| Crystal | Space group | System | Functional | Remark | Result | lab value |
|---|---|---|---|---|---|---|
| trigonal Cd1 Hg1 Se2 | P3m1 | - | DFT-PBEsol | - | density 6.843 g/cm³; mean distance to the nearest neighbour 2.645 Å; lattice constant a 4.324 Å; lattice constant c 14.12 Å; mean distance from the Se site to its 4 nearest neighbours 2.648 Å | - |
| GeSi2N4 | Cc | - | PBE+D3 | - | calculated band gap 3.3 eV | - |
| YAlN2 | P3m1 | - | PET-OMAD-S (machine-learned potential) | - | volume 14 Å³/atom | - |
| PbMnSe2 | I41/amd | on the lattice of CaMnSe2 | DFT-PBE | - | mean distance to the nearest neighbour 2.768 Å; mean distance from the Pb site to its 6 nearest neighbours 3.022 Å | - |
| rhombohedral O3 Sn1 Zr1 | R3m | (0001) biaxial strain, ε = +0.5% | PET-MAD-S 1.6+D3(BJ) (machine-learned potential) | - | energy relative to the unstrained cell 0.592 meV/atom; mean in-plane stress, positive in tension 1.308 GPa | - |
| tetragonal hafnium dioxide | - | (100) biaxial strain, ε = -3.6% | DFT-PBEsol | - | lattice constant c 4.946 Å; density 11.28 g/cm³; strain normal to the (100) plane 2.976 % | unstrained HfO2 (tetragonal, P42/nmc): density = 10.1 g/cm³ |
| monoclinic Co1 Ge4 Ni1 Pd2 | Pm | - | MACE-MPA-0 (machine-learned potential) | - | formation energy -0.4 eV/atom | - |
| cubic CsPbCl3 | Pm-3m | -1.6% biaxial strain in the (001) plane | DFT-PBE | without LO-TO splitting | highest zone-center phonon 147 cm-1 | - |
| rhombohedral Al1 In1 S3 | R3̄c | - | MACE-MPA-0 (machine-learned potential) | - | formation energy -0.7 eV/atom | - |
| cubic Cu1 Li2 Sb1 | Fm3̄m | at the lattice parameters of NaLi₂Sb | SCAN | - | magnetic moment 0.0 μB/atom | - |
| SrI2 | Fm-3m | +3% biaxial strain in the (001) plane | DFT-PBE | - | hole mass (harmonic mean over directions) 0.630 m_e; energy relative to the unstrained cell 10.40 meV/atom; mean in-plane stress, positive in tension 1.437 GPa | - |
| rock-salt ScS | Fm-3m | - | LDA+SOC | without LO-TO splitting | highest zone-center phonon 338 cm-1 | - |
| CsCl-type nickel monoaluminide | - | ε_[111] = +2%, uniaxial | EAM (force field) | - | energy relative to the unstrained cell 3.831 meV/atom; uniaxial stress, positive in tension 5.264 GPa | - |
| monoclinic Sb4 Se3 Te3 | C2/m | P = 3 GPa | DFT (LDA) | - | volume 27 Å³/atom | - |
| Sb2Ge3O9 | - | sheet, +0.5% uniaxial strain in its plane, at right angles to a shortest lattice vector | PBE0@PBE | - | calculated smallest direct gap 6.383 eV | - |
| Hg2SeTe | R3m | at 1.5 GPa | Stillinger-Weber (force field) | without LO-TO splitting | highest zone-center phonon 213 cm-1 | - |
| alpha-hafnium | - | - | DFT (r2SCAN) | - | volume 22 Å³/atom | volume = 22.35 Å³/atom (diffraction) |
| trigonal Cd1 Ni2 O6 Si1 | P3̄m1 | - | PET-OMat-S (machine-learned potential) | doubtful: it relaxed to a cell whose proportions differ from the given one's by over 8% | volume 11 Å³/atom | - |
| CeOSe | F-43m | on the lattice of CeOS | hybrid DFT (HSE06) | - | calculated band gap 2.2 eV | - |
| trigonal Al2 N3 Sc1 | P3m1 | (0001) biaxial strain, ε = +2% | PBE0 | - | calculated smallest direct gap 4.993 eV | - |
| Nb5C2N3 | R-3m | +1% biaxial strain in the (10-10) plane | PET-OMAD-S (machine-learned potential) | - | volume 11 Å³/atom | - |
| monoclinic In1 N3 Sc1 Y1 | Cm | - | DFT-PBEsol | - | volume 13 Å³/atom | - |
| Zn5S4Se | R3m | +2% uniaxial strain along [0001], other dimensions held | Stillinger-Weber (force field) | - | energy relative to the unstrained cell 2.949 meV/atom; uniaxial stress, positive in tension 2.227 GPa | - |
| trigonal Al6 N5 P1 | P31m | - | DFT-PBEsol | - | shear modulus (Hill average) 95.84 GPa; Young's modulus (Hill average) 242.3 GPa; elastic constant C11 310.9 GPa; elastic constant C12 118.9 GPa; elastic constant C13 91.54 GPa | - |